At the HSE06 level, Ge2Po3O10 (space group P-1) shows an enthalpy of formation of -1.17 eV/atom. At the Boltzmann equation in PET-OMat, on a structure that the potential relaxed and DFT didn't level, Na₂NiO₄Pb (space group I2₁2₁2₁, #24) (temperature: 300) shows an average phonon thermal conductivity at 300 K from Boltzmann transport with an ML potential of 2.96 W/(m K), an isotopically pure mean κ_L at 300 K (MLIP, BTE) of 2.96 W/(m K), an average fractional linewidth Γ/ω at T = 300 K from the phonon BTE with an ML potential of 2.88 %, a fraction of the scattering of heat-carrying phonons arising from four-phonon (4ph) processes at 300 K in a Boltzmann transport calculation with a machine learning interatomic potential (MLIP) of 3.5 % and a κ-weighted median phonon MFP (MLIP, BTE, 300 K) of 45.4 nm. At the HSE06 level, F₄Ti (space group I4/mmm, #139) shows a calculated E_g of 5.00 eV. At the r2SCAN+rVV10 level, K₃O₇W₂ (space group I4/mmm, #139) shows a reflectance contrast between polarisations at 633 nm of 13 points. According to r2SCAN+U, MnO₄Ti (space group Cmmm, #65) has a bulk elastic modulus of 240 GPa. According to r2SCAN+rVV10, the (100) surface of IrTe3 (space group P21/c) has an E_vac − E_VBM of 4.93 eV. According to Meep, on r2SCAN with the gap of HSE06, CoHf₂MgNi₂Sb₃ (space group P3m1, #156) has an extinction ratio of the wire grid at 365 nm of 57.3 dB and a transmittance of the wire-grid polariser at a wavelength of 365 nm of 59 %. According to PBEsol, with the gap widened to HSE06's, AgCuAl2S4 (space group I-42m) has a high-frequency dielectric constant with the band gap corrected to the HSE06 value of 5.4 and a static dielectric constant with the band gap corrected to the HSE06 value of 7.6. At the r2SCAN level, As₂CoFe₂P₄ (space group P2₁/c, #14) shows an enthalpy of formation of -0.36 eV/atom. At the r2SCAN level, ordered Hf₀.₂₅Zr₀.₅Ti₀.₂₅Pt (space group Pm, #6) shows a bulk elastic modulus of 182 GPa. At the r2SCAN level, a (105)-oriented surface of AlFe₅Si₄ (space group P4/mmm, #123) (nonmagnetic calculation) shows a surface energy of 2.32 J m⁻². According to HSE06+D3, K2ZrO3 (space group P63/mcm) has a cell volume per atom of 14.7 Å³/atom. In the lab, K2ZrO3 (Pnma) shows a volume of 18.20 Å³/atom (diffraction).